DFT results

Q: What does MACE-MPA-0 (machine-learned potential) give for Pb2AlTaO6 (Fm-3m) (with the lattice vectors of Ba2AlTaO6)?
A: The lowest optical phonon at the zone centre (negative if imaginary) is -52.04 cm⁻¹.

Q: What does HSE06@PBE give for elpasolite Rb2KInF6 (biaxial ε∥ = +3.6%, (001) plane)?
A: The calculated smallest direct gap is 7.538 eV.

Task: estimate the GGA-PBE result for ordered In0.5Ga0.5P0.75Sb0.25 (Pm).
Answer: mean distance from the P site to its 4 nearest neighbours 2.509 Å

Task: estimate the PET-MAD-S 1.6 (machine-learned potential) result for Si4Ge3C (P-43m) (biaxial ε∥ = -1.5%, (001) plane).
Answer: volume 17.7 Å³/atom

Task: estimate the GGA-PBE result for CoZnSi2As2 (R3m).
Answer: density of states within about 0.2 eV of the Fermi level 0.489 states/eV per atom

Task: estimate the GGA-PBE result for PtNiSi (P63/mmc) (under an applied pressure of 7.5 GPa).
Answer: density of states at the Fermi level 0.583 states/eV per atom

Task: estimate the MACE-MPA-0 (machine-learned potential) result for Al2NP (R3m).
Answer: elastic constant C44 54.93 GPa

Task: estimate the GGA-PBEsol result for Cs4CdNi3F12 (R-3m) (+1.2% biaxial strain in the (0001) plane) (remark: doubtful).
Answer: mean electron mass 7.12 m_e

Q: What does PBE+D3(BJ) give for BiSbSTe2 (R3m)?
A: The hole mass (harmonic mean over directions) is 0.165 m_e, the shear modulus (Hill average) is 23.92 GPa, the Young's modulus (Hill average) is 59.87 GPa, the elastic constant C11 is 80.78 GPa and the elastic constant C12 is 26.03 GPa.

Q: What does GGA-PBEsol give for ThAu2Ge2 (P4/nmm) (with the lattice vectors of ThPt2Ge2) (remark: doubtful)?
A: The density of states within about 0.2 eV of the Fermi level is 0.301 states/eV per atom.

Q: What does GGA-PBE give for a sheet of W2Se3S (+1.2% biaxial strain in its plane) (remark: doubtful)?
A: The electron affinity is 3.67 eV.

Task: estimate the GGA-PBEsol result for TaSn2S4Se2 (P3m1).
Answer: density of states within about 0.2 eV of the Fermi level 0.259 states/eV per atom

Q: What does LDA give for B19 TiPd (Pmma)?
A: The lowest optical phonon at the zone centre (negative if imaginary) is 84.89 cm⁻¹.

Q: What does rVV10 give for Ge2Au2Te5 (P-3m1)?
A: The density is 7.993 g/cm³, the mean distance to the nearest neighbour is 2.956 Å, the lattice constant a is 4.272 Å, the lattice constant c is 15.47 Å and the mean distance from the Au site to its 6 nearest neighbours is 2.940 Å.

Task: estimate the GGA-PBEsol result for GaY3N4 (P-43m).
Answer: bulk modulus 125 GPa

Q: What does GGA-PBEsol give for Sr2HfSnO6 (P4/mmm) (remark: doubtful: it includes the strain energy of another functional's geometry)?
A: The energy of formation is -2.91 eV/atom.

Task: estimate the GGA-PBEsol result for ordered AlP0.25As0.75 (R3m) (with the lattice vectors of Ga4PAs3).
Answer: mean distance to the nearest neighbour 2.413 Å and mean distance from the Al site to its 4 nearest neighbours 2.427 Å

Q: What does PET-MAD-S 1.6+D3(BJ) (machine-learned potential) give for a sheet of Sn2PtSSe5 (+1.5% biaxial strain in its plane)?
A: The energy relative to the unstrained cell is 5.245 meV/atom and the mean in-plane stress, positive in tension is 1.340 N/m.

Q: What does LDA give for a freestanding sheet of Ta3S5Te (isotropic in-plane strain of +4%) (remark: doubtful)?
A: The density of states within about 0.2 eV of the Fermi level is 0.363 states/eV per atom.

In the lab, MgPb2TeO6 (Fm-3m) shows a volume of 12.79 Å³/atom (diffraction).
Task: estimate the PET-OMat-S (machine-learned potential) result for MgPb2TeO6 (I4/mmm).
Answer: volume 13.2 Å³/atom

Task: estimate the GGA-PBEsol result for CoNi (R-3m).
Answer: volume 10.3 Å³/atom

Task: estimate the rSCAN result for CaZnF4 (P4/mmm).
Answer: calculated smallest direct gap 5.007 eV

Q: What does GGA-PBE give for TaNbO5 (P21/m)?
A: The hole mass (harmonic mean over directions) is 2.444 m_e.

When Se (P3121) is measured, a = 4.366, c = 4.954 Å (powder, X-ray diffraction reference card) and the density is 4.81 g/cm³ (gray (metallic), hexagonal, 293 K).
Q: What does PBE+D3(BJ) give for Se (P3121)?
A: The lattice constant a is 4.040 Å, the lattice constant c is 5.135 Å, the density is 5.420 g/cm³, the mean distance to the nearest neighbour is 2.445 Å and the shortest distance from Se to another atom is 2.445 Å.